First-principles data

pseudobrookite-type Sc$_2$TiO$_5$, (001) slab, 5.0 Å thick layer | HSE06 hybrid DFT | calculated smallest direct gap 4.928 eV
HfSe$_2$ (hafnium diselenide) (space group R$\bar{3}$m), two-dimensional structure, 2L | SCAN | calculated smallest direct gap 1.738 eV; vs expt.: bulk HfSe2 (1T, P-3m1): smallest direct gap 2.02 eV (reflectivity)
cubic NaO$_3$Cl, (001) slab, 9.9 Å thick layer | r2SCAN meta-GGA | calculated smallest direct gap 6.079 eV
CdZnS$_2$ (space group Pna2$_1$) | HISS | calculated smallest direct gap 3.157 eV
Al$_5$P$_3$Sb$_2$ (space group Imm2), (100) slab, 6.1 Å thick layer | HISS | calculated smallest direct gap 1.002 eV
NbN (space group I41md) | HSE06 hybrid DFT | calculated smallest direct gap 1.195 eV
high-pressure uranium trioxide | sX-LDA | calculated smallest direct gap 3.809 eV; vs expt.: UO3 (P21): band gap 2.17 eV (experimental value quoted from Idriss)
KHBr2 (space group I4/mcm), (100) surface, 10.9 Å film | r2SCAN meta-GGA | calculated smallest direct gap 5.341 eV
HfSn$_2$Se$_6$ (space group P$\bar{3}$1m), two-dimensional structure, 1L nanosheet | HSE12s | calculated smallest direct gap 1.442 eV
ullmannite-type IrBiTe, (001) slab, 13.0 Å thick layer | HSE06 hybrid DFT | calculated smallest direct gap 0.711 eV
CuAsSe$_2$ (space group Pnma) | HSE06+D3(BJ) | calculated smallest direct gap 0.977 eV
CdZn$_3$Se$_2$Te$_2$ (space group Cm), (010) slab, 6.3 Å thick layer | HISS | calculated smallest direct gap 3.122 eV